Simulation summary

DFT-PBE gives a (110) slab of Fe-Co compound Fe<sub>2</sub>Co (space group Cmme) (slab thickness = 5.8 Å) a calculated energy gap of 0.00 eV.
DFT-PBEsol predicts that spinel CuTi2S4 (space group Fd-3m) has a ΔE<sub>f</sub> of -1.23 eV atom⁻¹.
DFT-r2SCAN predicts that a neutral Co vacancy in MgCo2O4 (space group Fd-3m) (28-atom cell) has a mean outward relaxation of the nearest neighbours around the defect of 0.199 Å and a greatest distance moved by any host atom of 0.277 Å.
DFT-PBEsol predicts that a (10-10) film of Ta2NbN3 (about 9 Å thick (on the ordered crystal's own axes), with C for the outermost N) has a mean NN distance of 2.045 Å, a geometric thickness (center to center of the outermost atoms) of 8.056 Å and a substituent–host NN distance in the slab of 2.004 Å.
DFT-PBEsol predicts that a (11-20) slab of CuPt-ordered GaInSb<sub>2</sub> (space group R3m) (slab thickness = 6.7 Å) has a γ<sub>surf</sub> of 0.49 J m⁻².
DFT-PBE gives a neutral Hf vacancy in HfTaSi<sub>2</sub> (hafnium tantalum silicide) (space group R-3m) (28-atom host supercell, chemical potentials taken from the elemental phases) (remark: doubtful: it includes the strain energy of another functional's geometry) a formation enthalpy of 2.10 eV.
DFT-PBEsol gives a (11-20) slab of Sc<sub>3</sub>AlN<sub>4</sub> (scandium aluminum nitride) (space group R-3m) (slab thickness = 6.2 Å) a γ<sub>surf</sub> of 2.64 J m⁻².
DFT-PBEsol predicts that a neutral Al monovacancy (VAl) (next to 4 P) in In2GaAlAs2P2 (space group P1, no. 1) (32 atoms/cell) has a mean outward relaxation of the nearest neighbours around the defect of -0.112 Å and a greatest distance moved by any host atom of 0.338 Å.
optB88-vdW gives NbBiSrBaO<sub>6</sub> (space group I-4) an atomic volume of 15.6 Å³/atom.
DFT-PBEsol predicts that a (110) slab of zinc-blende GaP (slab thickness = 3.9 Å) has an electron affinity χ of 3.81 eV. Experimentally, it has an electron affinity of 3.74 eV ((110) face, photoemission ionisation energy less the band gap).
HSE06@PBE gives a neutral O vacancy (site 1 of 3) in theta-Al2O3 (space group C2/m) (30-atom cell) a calculated widest gap in the density of states around E<sub>F</sub> of 4.238 eV and a calculated electronic gap between occupied and empty levels of 4.238 eV. As measured, undoped Al2O3 (θ, C2/m) has a band gap of 7.4 eV.
DFT-PBE predicts that GeC<sub>7</sub> (space group P-43m) has a ΔE<sub>mix</sub> vs. Fd-3m C and Fd-3m Ge of 718.8 meV per atom.